Calculated properties

K2NiF4-type Ba2ZrO4 / r²SCAN / net magnetic moment μ: 0.00 μ_B/atom
Ni6Cu3Ga2Si (P-3m1) / r²SCAN / crystal density: 8.83 g/cm³ / decomposition energy ΔE_d (compound minus competing phases): 33 meV per atom / cohesion energy: 4.44 eV/atom / D(E_F): 0.54 per eV per atom
Na3AuO2 (sodium gold oxide) (P4_2/mnm) / r²SCAN / crystal density: 4.65 g/cm³ / decomposition energy ΔE_d (compound minus competing phases): -30 meV per atom / cohesion energy: 3.26 eV/atom
magnesium chromate (MgCrO4) (P3_121), (01-12) face, treated as non-magnetic / r²SCAN / ionisation energy: 8.05 eV
SrCa2N2 (strontium calcium nitride) (C2/m), compare: mixture / LDA / V_LDA: 17.64 A^3/atom / formation energy in the local density approximation: -0.968 eV/atom
intermetallic Y9Al (Cmmm) / r²SCAN / volume: 31.5 A^3/atom
Lu2CrO6 (C2/c) / r²SCAN / enthalpy of formation: -2.94 eV/atom
TaO2I (Cmcm) / r2SCAN+rVV10 (remark: no self-trapped carrier was found) / self-trapping energy of the electron polaron: 0.00 eV
Ta4Ga2C (tantalum gallium carbide) (Pbam) / r²SCAN / enthalpy of formation: -0.38 eV/atom
V13O31 (vanadium oxide) (P-6) / r2SCAN+D4 (remark: the magnetic order is undecided) / net magnetic moment μ: 0.07 μ_B/atom
ScTe2 (Immm) / HSE / computed E_gap: 0.00 eV
copper tantalum nitride (CuTaN2) (Pna2_1) / HSE / volume: 12.8 A^3/atom; vs observed: CuTaN2 (R-3m): volume = 12.38 Å³/atom (293 K, diffraction)
Ac3IrC4 (actinium iridium carbide) (C2/m), (001) face / r2SCAN+rVV10 / specific surface energy: 1.05 J m⁻²
GeNb2Te4 (P2_1/c) / r2SCAN+rVV10 / computed E_gap: 0.10 eV
CaTa6O16 (Pm) / r²SCAN / crystal density: 8.49 g/cm³ / cohesion energy: 7.27 eV/atom
Ti4CuAu3 (P4/nmm), neutral Cu vacancy, Cu-rich / r²SCAN / defect formation energy: 1.25 eV
Cd2O(O2) (P2_1/c) / G₀W₀@r2SCAN (with r2SCAN's spin-orbit coupling added) / computed direct bandgap E_g,dir (G0W0 with SOC): 2.15 eV / computed difference between the direct and fundamental band gaps (G0W0+SOC): 0.18 eV
KSbS2 (C2/c) / GGA-PBEsol / net magnetic moment μ: 0.00 μ_B/atom
LaLu(BO3)2 (R-3) / r2SCAN+U, at the ground state's structure / estimated depth of the Ce³⁺ 5d level below the conduction band edge: 0.89 eV
La4Y2O9 (lanthanum yttrium oxide) (P2_1/c) / r²SCAN / crystal density: 6.09 g/cm³ / decomposition energy ΔE_d (compound minus competing phases): 50 meV per atom / cohesion energy: 7.00 eV/atom
Mg4Co2TiO8 (magnesium cobalt titanium oxide) (I4/mmm) / HSE / computed E_gap: 3.82 eV
CsRbTlAlO4 (I-4) / r²SCAN / crystal density: 5.76 g/cm³ / cohesion energy: 4.18 eV/atom
AcNi2B2C (I4/mmm), (110) face, treated as non-magnetic / r²SCAN / work function Φ: 3.22 eV
Cs3TaTe4 (Pnma), (010) surface / r2SCAN+rVV10 / ionisation energy: 3.87 eV
Zr4O6(OH)4·H2O (Cc) / r²SCAN / rigidity modulus: 34 GPa / E: 87 GPa
rubidium fluoride (RbF) (Pm-3m) / a fit to the RPA's screening (on r2SCAN's bands) / screening parameter: 1.43 Å⁻¹
intermetallic ScTi6Ru7 (R-3), (02-21) face / r²SCAN / specific surface energy: 2.93 J m⁻²
Ta3WNi2 (Fmm2), (100) surface, no spin / r²SCAN / work function Φ: 4.34 eV
HfZrO4 (I41/a) / r²SCAN / enthalpy of formation: -3.73 eV/atom
Tl2Sc6Sb3Te6 (R-3) / r²SCAN / rigidity modulus: 20 GPa / E: 51 GPa
Ca3HgO2(O2)2 (C2), (112) face / r²SCAN / specific surface energy: 0.60 J m⁻²
Cs2KNa4SbTe2 (I4/mmm) / HSE06+D3 / computed fundamental gap including spin–orbit effects: 1.81 eV / decomposition energy ΔE_d (compound minus competing phases): 6 meV per atom